Within vdW-DF2, MoHfCN in No. 156 is found to have a near-Fermi-level density of states (DOS, window half-width ≈ 0.2 eV) of 0.341 states/eV per atom and a ⟨vF⟩ of 3.962 10⁵ m/s.

Within PBE, ordered ZnSe0.5Te0.5 in No. 115 is found to have a lowest zone-center optical phonon frequency (negative if imaginary) of 53.80 1/cm.

RuWO5 in Amm2 was studied in PBEsol, where its maximum first-shell Ru–neighbour separation r_max equals 2.103 Å.

Within MS2, AuPt in No. 187 (under uniaxial strain of -1% in the [0001] direction) is found to have a calculated energy band gap of 0.0 eV. In experiments on unstrained Au0.5Pt0.5 (alloy), the band gap is 0 eV (metallic, no gap).

HfSi2N4 in No. 160 was studied in GFN1-xTB (tight binding) (remark: doubtful), where its harmonic average of the effective mass of holes over crystal directions equals 2.100 m₀.

AlGaIn2O6 in No. 8 (-3.6% biaxial strain parallel to (100), zero out-of-plane strain) was studied in r2SCAN, where its calculated energy band gap equals 2.7 eV.

Si5C3Ge2 in P3m1 was studied in PBE, where its near-Fermi-level density of states (DOS, window half-width ≈ 0.2 eV) equals 0.212 states/eV per atom.

Rb2CuAsCl6 in P-3m1 was studied in PBEsol, where its formation energy from the elements equals -1.2 eV per atom.

Li2TaNbO6 in C2 (-2.25% biaxial strain in the (001) plane, other dimensions held) was studied in r2SCAN, where its calculated Eg (direct) equals 4.278 eV.

Within PBE, TiNdO2S in No. 123 is found to have a D_calc of 5.603 g/cc, an average nearest-neighbor distance of 2.235 Å, a unit-cell parameter a of 3.972 Å, a c lattice constant of 4.812 Å and an average of the 12 shortest interatomic distances from the Nd site of 3.016 Å.

Within vdW-DF-cx, SiSn in I-4m2 is found to have a near-Fermi-level density of states (DOS, window half-width ≈ 0.2 eV) of 0.393 states/eV per atom and a ⟨vF⟩ of 12.69 10⁵ m/s.

In4YN5 in No. 12 was studied in r2SCAN, where its formation energy from the elements equals -0.3 eV per atom.

Co9MoTa2 in No. 160 (+1.6% biaxial strain parallel to (0001), zero out-of-plane strain) was studied in LDA, where its near-Fermi-level density of states (DOS, window half-width ≈ 0.4 eV) equals 1.016 states/eV per atom, its elastic strain energy equals 12.54 meV atom⁻¹ and its direction-averaged in-plane stress σip (positive for tension) equals 10.69 GPa.

strontium iron niobate (Sr2FeNbO6) in No. 123 ((110)-plane biaxial strain: +3%) was studied in r2SCAN, where its strain component in the direction normal to (110) equals -2.021 %.

FePtNi6 in Pmm2 was studied in EAM (force field), where its bulk modulus K equals 179 GPa.

Within r2SCAN, Ge3SnS2Te2 in No. 123 (external pressure of 2 GPa) is found to have a unit-cell parameter a of 4.103 Å, a c lattice constant of 11.48 Å, a D_calc of 5.634 g/cc, an average nearest-neighbor distance of 2.829 Å, a shortest bond length from Te to its first coordination sphere of 2.822 Å and a maximum first-shell Te–neighbour separation r_max of 2.919 Å.

Sn2S3Se in P3m1 was studied in LDA, where its calculated energy band gap equals 0.5 eV.

ordered Si0.5Ge0.5 in No. 164 was studied in PBE (remark: without LO-TO splitting), where its highest Γ-point phonon frequency equals 467 1/cm. Experimentally, Si0.5Ge0.5 (diamond-type random alloy, Fd-3m) has a highest zone-centre phonon of 490 cm⁻¹ (film, 300 K, Raman scattering).

Within PET-MAD-S 1.6 (machine-learned potential), WTi4C2N3 in No. 160 is found to have a formation energy from the elements of -1.3 eV per atom.

Pb3Co6TiSi3 in No. 156 (at the lattice parameters of TiCo6Ge3Si3) was studied in PBE, where its average nearest-neighbor distance equals 2.349 Å and its average Pb-site bond length (first coordination sphere) equals 2.498 Å.

Within PBE+D3(BJ), berlinite (AlPO4) in P3221 is found to have a formation energy from the elements of -2.6 eV per atom. In experiments on it, the formation enthalpy is -1733 kJ/mol (hexagonal, 298 K).

Within r2SCAN, orthorhombic LaBCO ((001)-plane biaxial strain: +1.5%) is found to have a maximum first-shell Ba–neighbour separation r_max of 2.946 Å and a strain component in the direction normal to (001) of -1.172 %.

bismuth iron oxide (BiFeO3) in No. 160 was studied in PBE (remark: not the ground state), where its formation energy from the elements equals -1.1 eV per atom.

Within PET-OMat-S (machine-learned potential), ZnCo4Fe2Si in No. 166 is found to have a c44 of 78.02 GPa.

lithium metaarsenate (LiAsO3) in No. 160 was studied in PBE0@PBE, where its calculated Eg (direct) equals 3.528 eV.

HfPbSi2O8 in I-4m2 was studied in MACE-MPA-0 (machine-learned potential), where its modulus of rigidity (Hill average) equals 76.85 GPa, its polycrystalline Young's modulus (Hill) equals 202.2 GPa, its c11 equals 310.2 GPa, its c12 equals 57.23 GPa, its c13 equals 133.6 GPa and its c33 equals 425.5 GPa.

Within SevenNet-0 (machine-learned potential), SbBN2 in No. 187 (remark: doubtful: it includes the strain energy of another functional's geometry) is found to have a formation energy from the elements of 0.9 eV per atom.

Within rev-vdW-DF2, MnNi in No. 38 is found to have a near-Fermi-level density of states (DOS, window half-width ≈ 0.4 eV) of 1.291 states/eV per atom and a highest spin magnetic moment among all atomic sites of 2.158 μ_B.

Al2GaInO6 in No. 146 (external pressure of 5 GPa) was studied in PBEsol, where its volume change equals -2.271 %.

Within PBEsol, NiNa2Cl4 in No. 141 (FM state) is found to have an atomic volume of 23 Å³/atom.

ordered Sn0.5Si0.5O2 in No. 65 was studied in LDA, where its atomic volume equals 10 Å³/atom.

Within LDA, InSc2N3 in No. 139 is found to have a calculated energy band gap of 0.3 eV.